Crystal & Space group & Case & measured & Method & Result \\
\hline
S1 Se5 Sn3 & P3m1 & biaxial ε∥ = +1%, (0001) plane & unstrained S1 Se5 Sn3 (alloy, P-3m1): optical gap = 1.41 eV (300 K, piezoreflectance) & HSE06@PBE & calculated minimum direct energy gap 1.330 eV \\
Nb2AlC MAX phase & - & biaxial ε∥ = +0.75%, (0001) plane & - & GGA-PBE & average volume per atom 14.8 Å³ per atom \\